DFT results

Crystal  Space group  Case  experiment  Method  Result
AuNiSe2  Amm2  at 6 GPa  -  PBEsol  a-axis length 16.65 Å; b lattice parameter 3.600 Å; c-axis length 7.630 Å; ρ 9.010 g/cc; mean nearest-neighbour distance 2.350 Å; shortest Se nearest-neighbour distance 2.293 Å
SnSi4C3Ge2  R3m  at 4.5 GPa  -  PBEsol  a-axis length 3.407 Å; c-axis length 43.74 Å; ρ 4.670 g/cc; mean nearest-neighbour distance 1.991 Å; shortest Sn nearest-neighbour distance 2.120 Å; distance from tin to the furthest atom in its first coordination sphere 2.120 Å
Ag2PdSn  Pm  -3% uniaxial strain along [001]  -  PBEsol  a-axis length 5.201 Å; b lattice parameter 4.680 Å; c-axis length 5.607 Å; ρ 10.73 g/cc; mean nearest-neighbour distance 2.780 Å; shortest Sn nearest-neighbour distance 2.748 Å
ceria (CeO2)  Fm-3m  -  a = 5.409 Å (polycrystal, Powder X-ray diffraction), density 7.13 g/cm³ (cubic, polycrystal, 294 K)  LDA  a-axis length 5.363 Å; ρ 7.412 g/cc; mean nearest-neighbour distance 2.322 Å; minimum distance from Ce to any other atom 2.322 Å
TaVS5  I4mm  at 2 GPa  -  PBE  a-axis length 6.308 Å; c-axis length 10.84 Å; ρ 3.020 g/cc; mean nearest-neighbour distance 2.214 Å; shortest V nearest-neighbour distance 2.156 Å; distance from vanadium to the furthest atom in its first coordination sphere 2.236 Å
TaNbC2  P-6m2  -  -  PBEsol  a-axis length 3.681 Å; c-axis length 4.396 Å; ρ 9.587 g/cc; mean nearest-neighbour distance 2.125 Å
CsNiCl3-type caesium cadmium bromide  -  -  a = 7.675, c = 6.722 Å (X-ray diffraction), density 4.77 g/cm³ (hexagonal)  PBE  a-axis length 7.897 Å; c-axis length 6.912 Å; ρ 4.315 g/cc; mean nearest-neighbour distance 3.043 Å; shortest Cd nearest-neighbour distance 2.816 Å; distance from cadmium to the furthest atom in its first coordination sphere 2.816 Å
Ru7Ni3  Amm2  -0.8% biaxial strain in the (100) plane  -  PBE  a-axis length 4.269 Å; b lattice parameter 2.669 Å; c-axis length 22.56 Å; ρ 11.42 g/cc; mean nearest-neighbour distance 2.566 Å; shortest Ni nearest-neighbour distance 2.480 Å
GeSb2S2Te2  R3m  +3% biaxial strain in the (0001) plane  -  rVV10  a-axis length 4.264 Å; c-axis length 38.73 Å; ρ 5.191 g/cc; mean nearest-neighbour distance 2.898 Å; shortest Sb nearest-neighbour distance 2.942 Å; distance from antimony to the furthest atom in its first coordination sphere 3.055 Å
In3PAs2  Imm2  -  -  PBEsol  a-axis length 4.256 Å; b lattice parameter 12.77 Å; c-axis length 6.012 Å; ρ 5.339 g/cc; mean nearest-neighbour distance 2.578 Å
K5AuSb2  R-3m  -  -  PBE  a-axis length 6.007 Å; c-axis length 29.16 Å; ρ 3.478 g/cc; mean nearest-neighbour distance 3.264 Å
Sc3Co2Ge3  Cmcm  +2% biaxial strain in the (001) plane  Sc3Co2Ge3 (Cmcm): a = 4.078, b = 9.93, c = 13.243 Å (diffraction, on the paper's own axes)  r2SCAN  a-axis length 4.090 Å; b lattice parameter 10.05 Å; c-axis length 13.02 Å; ρ 5.843 g/cc; mean nearest-neighbour distance 2.523 Å; shortest Ge nearest-neighbour distance 2.328 Å